DFT results

HSEsol predicts that β-CdP2 has a mean atomic volume of 22.7 Å^3/atom. Experiment gives it a volume of 23.04 Å³/atom (diffraction). r²SCAN gives orthorhombic PdS2 [Pbca] a mean atomic volume of 20.1 Å^3/atom. Measurements on PdS2 (Pbca) find a volume of 18.99 Å³/atom (diffraction). r²SCAN predicts that LaPtO3 [Pbcm, No. 57] has a mean atomic volume of 15.0 Å^3/atom. r²SCAN0 predicts that Ba16AsO15 [Im-3m, No. 229] has a mean atomic volume of 22.1 Å^3/atom. r²SCAN predicts that Ca3Zn2P4 [C2/m, No. 12] has a mean atomic volume of 20.3 Å^3/atom. r²SCAN gives YPt2Ge [Pnma, No. 62] a mean atomic volume of 18.2 Å^3/atom. r²SCAN gives Hf2Nb2C3 [R-3m, No. 166] a mean atomic volume of 13.2 Å^3/atom. r²SCAN predicts that Ca3MgTe4 [R-3m] has a mean atomic volume of 30.9 Å^3/atom. r²SCAN predicts that SrTi7Ta8C16 [P-1, No. 2] has a mean atomic volume of 11.1 Å^3/atom. r²SCANh predicts that Ca32Ti7TaN32 [P1] has a mean atomic volume of 15.7 Å^3/atom. r²SCAN gives TiMnGa2 [I4/mmm, No. 139] a mean atomic volume of 14.9 Å^3/atom. r²SCAN+rVV10 predicts that LaSnSe3 [P2_1/c, No. 14] has a mean atomic volume of 28.5 Å^3/atom. r²SCAN predicts that CaNi4Zn [Cmmm, No. 65] has a mean atomic volume of 13.9 Å^3/atom. r²SCAN gives ScHf4N6 [C2/m, No. 12] a mean atomic volume of 12.4 Å^3/atom. r²SCAN+rVV10 gives rocksalt CrN a mean atomic volume of 8.8 Å^3/atom. Measurements on it find a volume of 8.92 Å³/atom (diffraction). r²SCAN gives Cu2MoO4 [P-1, No. 2] a mean atomic volume of 14.1 Å^3/atom. r²SCAN predicts that Ruddlesden-Popper SrLa2Al2O7 [I4/mmm] has a mean atomic volume of 12.1 Å^3/atom. r²SCAN predicts that Sc3InN2 [P63/mmc] has a mean atomic volume of 15.2 Å^3/atom. r²SCAN+rVV10 gives Sn2Sb2Te4S [P-3m1, No. 164] a mean atomic volume of 31.1 Å^3/atom. r²SCAN gives Gd2Pt2Cd [P4/mbm] a mean atomic volume of 22.4 Å^3/atom. r²SCAN+rVV10 gives BaBiBS4 [C2/m, No. 12] a mean atomic volume of 24.6 Å^3/atom. In experiments on it, the volume is 24.76 Å³/atom (293 K, diffraction). r²SCAN+U predicts that Ca2Mn3O8 [C2/m] has a mean atomic volume of 11.5 Å^3/atom. When Ca2Mn3O8 (C2/m) is measured, the volume is 11.53 Å³/atom (diffraction). r²SCAN+rVV10 gives Gd2WO6 [P212121] a mean atomic volume of 13.3 Å^3/atom. HSE gives NbV3O8 [P2/m, No. 10] a mean atomic volume of 10.4 Å^3/atom.